First-principles data

barium oxide [P6₃/mmc]
functional: HSE06
cell volume per atom: 24.7 Å³/atom

HfMo₈Nb₂ [C2/m]
functional: PBEsol
cell volume per atom: 16.1 Å³/atom

wurtzite zinc oxide [P6₃mc]
functional: PBEsol
cell volume per atom: 11.8 Å³/atom
experimental value: volume 11.90 Å³/atom (293 K, diffraction)

LaSb [P4/mmm]
functional: r²SCAN
cell volume per atom: 30.5 Å³/atom
experimental value: LaSb (Fm-3m): volume 34.17 Å³/atom (diffraction)

montroydite (mercuric oxide) [Pnma]
functional: SevenNet-l3i5+D3(BJ) (machine-learned potential)
cell volume per atom: 16.8 Å³/atom
experimental value: volume 16.07 Å³/atom (diffraction)

CaY3In8 [R3m]
functional: r²SCAN
cell volume per atom: 25.5 Å³/atom

Au₂GaLaZn [F222]
functional: MACE-MPA-0 (machine-learned potential)
cell volume per atom: 21.5 Å³/atom

BaWFeP2 [I-4m2]
functional: PET-OMat-S (machine-learned potential)
cell volume per atom: 20.0 Å³/atom